According to PBE, LiNiO6Br in P312, #149 (using the LiNiO6I cell parameters) (remark: without LO-TO splitting) has a highest zone-center phonon frequency of 619 cm⁻¹. According to PBEsol, PtS in P42/mmc (remark: without LO-TO splitting) has a highest zone-center phonon frequency of 477 cm⁻¹. According to PET-OMAD-S (machine-learned potential), AgAuSe in Fddd, #70 (remark: without LO-TO splitting) has a highest zone-center phonon frequency of 236 cm⁻¹. At the PBEsol level, Mg2ZnO3 in P-3m1, #164 ((11-20) biaxial strain, ε = -1%) (remark: without LO-TO splitting) shows a highest zone-center phonon frequency of 624 cm⁻¹. According to MACE-MPA-0 (machine-learned potential), Ir2NiCu3 in P-3m1, #164 (remark: without LO-TO splitting) has a highest zone-center phonon frequency of 231 cm⁻¹. According to PBE, L21 Ni2ZnGe (at 6 GPa) (remark: without LO-TO splitting) has a highest zone-center phonon frequency of 222 cm⁻¹. At the PBEsol level, rutile GeO2 (-3.6% strain along [001], no Poisson relaxation) (remark: without LO-TO splitting) shows a highest zone-center phonon frequency of 859 cm⁻¹. As measured, unstrained GeO2 (rutile, P42/mnm) has a highest zone-centre phonon of 870 cm⁻¹ (single crystal, B2g, Raman). According to PBEsol, AlInO3 in R-3, #148 (remark: without LO-TO splitting) has a highest zone-center phonon frequency of 668 cm⁻¹. At the PBE level, NbW2 in I4/mmm, #139 (remark: without LO-TO splitting) shows a highest zone-center phonon frequency of 245 cm⁻¹. At the PBEsol level, zinc-blende Si0.5Ge0.5 in F-43m, #216 (remark: without LO-TO splitting) shows a highest zone-center phonon frequency of 406 cm⁻¹. Experiment gives Si0.5Ge0.5 (diamond-type random alloy, Fd-3m) a highest zone-centre phonon of 490 cm⁻¹ (film, 300 K, Raman scattering). At the PET-OMat-S (machine-learned potential) level, a free-standing 2D crystal of HfTe2I2 (remark: without LO-TO splitting) shows a highest zone-center phonon frequency of 216 cm⁻¹. At the PBEsol level, a free-standing 2D crystal of HfSeO (ε_biax = +0.5% in plane) (remark: without LO-TO splitting) shows a highest zone-center phonon frequency of 450 cm⁻¹. According to SevenNet-l3i5 (machine-learned potential), H2NbBiO6 in R-3 (remark: without LO-TO splitting) has a highest zone-center phonon frequency of 1275 cm⁻¹. At the PET-MAD-S 1.6 (machine-learned potential) level, In2GaAlN4 in P21 (+1.5% shear strain between [100] and [010]) (remark: without LO-TO splitting) shows a highest zone-center phonon frequency of 715 cm⁻¹. At the PET-OMAD-S (machine-learned potential) level, CuPt-ordered InGaAs2 in R3m (-1% biaxial strain in the (0001) plane) (remark: without LO-TO splitting) shows a highest zone-center phonon frequency of 243 cm⁻¹. At the PBEsol level, CsCaI2Br in Pmmm, #47 ((001) biaxial strain, ε = +1%) (remark: without LO-TO splitting) shows a highest zone-center phonon frequency of 210 cm⁻¹.